Be ZIF with CN at position 2 and F at 4 and 5 by the DFT code (rVV10) => elastic stiffness under uniform volumetric strain 13.6 GPa, index of refraction (n) 1.447, ε_s 2.50
β-MgPd3 (Pm-3m, cubic) by BEEF-vdW => calculated density 8.85 g cm⁻³, density of states at the Fermi energy 0.99 per eV per atom
BaNiGa (001) surface (Pnma, orthorhombic), spin-restricted by DFT (r2SCAN) => surface formation energy 0.46 J m-2
H–Si–O–Si–H dimers at +1.5% strain by DFT (PBE) => strain and steric energy penalty 0.14 eV per dimer, IP 4.87 eV
D022 MoNi3 (I4/mmm) by DFT (r2SCAN) => net magnetic moment μ 0.00 μB per atom
CaZnN (P4/nmm, tetragonal) by r2SCAN+rVV10 => V/N 15.4 Å³/atom
Sr2Rh5B4 (Fmmm, orthorhombic) by DFT (r2SCAN) => V/N 14.3 Å³/atom [expt.: volume 14.64 Å³/atom (diffraction)]
ordered MgNiGe0.5Si0.5 (P4/nmm, tetragonal) by DFT (r2SCAN) => calculated bandgap energy 0.00 eV
GaSb doped to 10^19.26 cm⁻³ with zinc, grown at 415 °C in 10^−4 bar of hydrogen with the anion chemical potential a fraction 0.55 of the way from the anion-poor to the anion-rich limit, and subsequently annealed at 350 °C by r2SCAN => log10 of the hole concentration in cm⁻³ 19.26, log10 of the solubility limit in cm⁻³ 20.56, μ − μ_sat -0.585 eV
YBiO2Br2 (P21/m, monoclinic) by DFT (r2SCAN) => calculated density 6.28 g cm⁻³, energy relative to competing phases -11 meV per atom, cohesive energy E_c 4.69 eV/atom
CdCl2 (P42/nmc, tetragonal) by r2SCAN+D4 => V/N 24.8 Å³/atom [expt.: CdCl2 (R-3m): volume 24.94 Å³/atom (diffraction)]
Ba4Cu2S3 (P-3m1, trigonal) by DFT (PBE) => net magnetic moment μ 0.00 μB per atom
cubic perovskite CsCaCl3 by r2SCAN+rVV10 => formation energy per atom -2.69 eV/atom
fluorite-type PtGa2 (Fm-3m) by DFT (r2SCAN) => net magnetic moment μ 0.00 μB per atom
Ni2SbTe2 (P63/mmc) by DFT (r2SCAN) => V/N 21.7 Å³/atom [expt.: volume 20.63 Å³/atom (diffraction)]
Re3Ge3As4 (Im-3m, cubic) by DFT (r2SCAN) => calculated density 10.56 g cm⁻³, cohesive energy E_c 4.57 eV/atom, density of states at the Fermi energy 0.31 per eV per atom